DFT results

[r²SCAN] CsFe2(PO4)2 in Pmc21: atomic volume = 18.8 A^3/atom
[r²SCAN] rhombohedral TiHgLu2O6 in R3: atomic volume = 13.3 A^3/atom
[r2SCAN+U] cubic CdY2O4 in Fd-3m: formation enthalpy = -3.13 eV per atom
[GGA-PBE] trigonal OsLaBr in P-3m1: atomic volume = 32.0 A^3/atom
[r²SCAN] tetragonal LiNa2BN2 in P42/mnm: magnetic moment = 0.00 Bohr magnetons per atom
[r²SCAN] orthorhombic VTiCoS4 in Imma: maximum atomic magnetic moment μ_max = 2.16 μB, net magnetization = 0.00 T, Fermi-level spin polarization magnitude = 100 %, energy of the lowest non-ferromagnetic order relative to the ferromagnetic state = -118 meV per magnetic atom
[r²SCAN] monoclinic Sc7Cl10 in Cm: magnetic moment = 0.02 Bohr magnetons per atom
[GGA-PBEsol] orthorhombic MgB2C2 in Pnnm: magnetic moment = 0.00 Bohr magnetons per atom
[r2SCAN+rVV10] hexagonal AlCsSiO4 in P63: bulk modulus B_0 = 74 GPa [observed: AlCsSiO4 (Pna21): bulk modulus = 42 GPa (293 K, synchrotron powder diffraction to 10 GPa)]
[r2SCAN+rVV10] TlZr2N MAX phase: atomic volume = 17.5 A^3/atom
[r2SCAN+rVV10] triclinic (C4H4N2)(C2Br4) in P-1: magnetic moment = 0.00 Bohr magnetons per atom
[r²SCAN] tetragonal Rh2As in P4/nmm: modulus of rigidity = 44 GPa, Young's modulus E = 122 GPa
[r2SCAN+U] FeOsO4 in P2/c: modulus of rigidity = 99 GPa, Young's modulus E = 257 GPa
[r²SCAN] C14 Re2Gd: modulus of rigidity = 36.8 GPa, Young's modulus E = 104 GPa
[GGA-PBE] tetragonal Co2CaB2 in I4/mmm: magnetic moment = 0.00 Bohr magnetons per atom
[the learned potential PET-OMATPES, at its own relaxed structure and not DFT's] monoclinic MnCu4O5 in P21/m: MLFF-relaxed volume = 12.50 A^3/atom, E_form (relaxed and evaluated with an ML potential) = -1.004 eV per atom, energy above hull (E_hull) from relaxation with only a machine learning interatomic potential = 65 meV atom⁻¹